Simulation summary

Crystal	Space group	System	experiment	Method	Remark	Result
PdCoGe4	R-3m	-1% biaxial strain in the (0001) plane	-	r2SCAN	-	volume 16.3 Å³ per atom
LiHfSc2	P4/mmm	-	-	HSE06	-	lowest optical phonon at the zone centre (negative if imaginary) 124.2 cm⁻¹
β-ZrSi	Cmcm	-	volume = 17.49 Å³/atom (diffraction)	HSE12s	-	volume 17.4 Å³ per atom
ordered Mg0.25Zn0.75Se0.5Te0.5	P3m1	at 4 GPa	-	PBEsol+U+D3(BJ)+SOC	without LO-TO splitting	highest zone-center phonon frequency 350 cm⁻¹
AgTi	Pmma	-	-	PBEsol+DMFT	-	largest lasting moment of a d shell in the paramagnet 0.679 μB; largest instantaneous moment of a d shell 1.798 μB; mass enhancement of the quasiparticles 1.648
Pd2Ga2Ge	P-3m1	-	-	MACE-MPA-0 (machine-learned potential)	-	elastic constant C44 24.60 GPa; Poisson's ratio (Hill average) 0.374; longitudinal speed of sound in a polycrystal 3.943 km/s; transverse speed of sound in a polycrystal 1.768 km/s; elastic Debye temperature 231.1 K
Y6Zn4GaSn	C2/m	-	-	BEEF-vdW	-	computed band gap 0.00 eV
CoIrTiGe	I-4m2	-1% uniaxial strain along [001]	-	SG4	without LO-TO splitting	highest zone-center phonon frequency 296 cm⁻¹
Zn3PI3	Pm	-3.6% uniaxial strain along [100]	-	r2SCAN+D4	-	computed band gap 2.50 eV
InSi5	P4/mmm	-	-	PBEsol	-	resistivity times mean free path, ρλ (along c) 6.221 10⁻¹⁶ Ω m²
TaNi	P4/mmm	-	-	r2SCAN+rVV10	-	volume 13.9 Å³ per atom
ordered Mg0.2Cd0.8Se	I-4m2	-	-	MGGAC	-	computed band gap 2.13 eV
D019 Co3W	-	-3% biaxial strain in the (10-10) plane	-	EAM (force field)	-	energy relative to the unstrained cell -47.18 meV/atom; mean in-plane stress, positive in tension 3.303 GPa
CuTaO3	R-3	-	-	MACE-MPA-0 (machine-learned potential)	doubtful: the cell is unstable against strain in DFT	shear modulus (Hill average) 16.06 GPa; Young's modulus (Hill average) 45.59 GPa; elastic constant C11 246.3 GPa; elastic constant C12 156.6 GPa; elastic constant C13 60.12 GPa; elastic constant C33 65.76 GPa
Ni2Ca3O5	Immm	-	-	rigid-ion Morse (force field)	doubtful: it relaxed to a cell whose proportions differ from the given one's by over 8%	lowest optical phonon at the zone centre (negative if imaginary) -128.3 cm⁻¹
C54 TiSi2	-	-1.2% uniaxial strain along [100]	unstrained TiSi2 (Fddd): band gap = 0 eV (a metal, no gap)	HSEsol	-	computed band gap 0.00 eV
ordered Ga0.25Al0.75P0.25As0.75	Cm	-1% biaxial strain in the (010) plane	-	PBEsol	-	energy relative to the unstrained cell 2.161 meV/atom; mean in-plane stress, positive in tension -1.572 GPa
zinc-blende Sn0.5Ge0.5	-	+4.5% biaxial strain in the (001) plane	-	PBEsol	doubtful	resistivity from phonons at 300 K (in the basal plane) 17.98 μΩ cm; resistivity from phonons at 300 K (along c) 22.71 μΩ cm; electron-phonon coupling constant λ 0.061; electrons' mean free path at 300 K 63.98 nm
Si2CGe	P6_3mc	-	-	r2SCAN	without LO-TO splitting	highest zone-center phonon frequency 746 cm⁻¹
InGa3Sb4	Amm2	-	-	PBEsol	-	elastic Debye temperature 229.4 K
monoclinic wolframite-type WCuO4	-	+3% biaxial strain in the (010) plane, other dimensions held	-	PET-OMat-S (machine-learned potential)	not the ground state	lowest optical phonon at the zone centre (negative if imaginary) 69.87 cm⁻¹
LaLuScCd3	I4/mmm	-	-	MACE-MPA-0 (machine-learned potential)	without LO-TO splitting	highest zone-center phonon frequency 152 cm⁻¹
ordered CuAl0.5Ga0.5SeTe	C2	-	-	PBEsol	-	hole mass (harmonic mean over directions) 0.169 m_e; shear modulus (Hill average) 27.54 GPa; Young's modulus (Hill average) 72.12 GPa; highest zone-centre vibration of the computed cell 324.8 cm⁻¹; energy of mixing from CuAlSeTe and CuGaSeTe in the I212121 structure 0.703 meV/atom; Poisson's ratio (Hill average) 0.309
FeRe2MnB4	Pm	-	-	HSE06	-	computed band gap 0.00 eV
Ga2Zn3Pd3Ba3Si	Cm	-	-	optPBE-vdW	doubtful	energy of mixing from BaPdZnGa and BaPdZnSi in the R3m structure 3.159 meV/atom
Ba2HFI2	P-4m2	+1.6% uniaxial strain along [110], other dimensions held	-	r2SCAN	-	computed smallest direct gap 4.125 eV
ordered Mg0.5Hg0.5Te	P3m1	-	-	PBEsol	-	formation energy -0.47 eV per atom
LaOBr	P4/nmm	-	band gap = 5.35 eV (powder, diffuse reflectance)	PBEsol	-	computed smallest direct gap 3.599 eV
rock-salt HfN	Fm-3m	+1.6% uniaxial strain along [111], other dimensions held	HfN (Fm-3m): plasma energy = 8.09 eV (film, 295 K, Drude-Lorentz fit to published optical spectra), plasma energy = 8.01 eV (film, 295 K, Drude-Lorentz fit to published optical spectra)	r2SCAN+SOC	-	density of states within about 0.2 eV of the Fermi level 0.295 states/eV per atom; mean Fermi velocity 10.87 10⁵ m/s; Drude plasma energy (mean over directions) 9.057 eV; Drude plasma energy (in the basal plane) 9.061 eV; Drude plasma energy (along c) 9.050 eV; resistivity times mean free path, ρλ (mean over directions) 6.862 10⁻¹⁶ Ω m²
CrY2N	R-3m	+1.5% biaxial strain in the (0001) plane	-	HSE06	-	density of states within about 0.2 eV of the Fermi level 0.291 states/eV per atom; spin polarisation near the Fermi level 12.53 %; largest spin moment on one atom 4.393 μB; energy relative to the unstrained cell 5.292 meV/atom; mean in-plane stress, positive in tension 2.744 GPa
SnLiY2	P4/mmm	-	-	PET-OMAD-S (machine-learned potential)	without LO-TO splitting	highest zone-center phonon frequency 340 cm⁻¹
2H-BaNiO3	P63/mmc	-0.75% biaxial strain in the (10-10) plane	-	r2SCAN	without LO-TO splitting	highest zone-center phonon frequency 657 cm⁻¹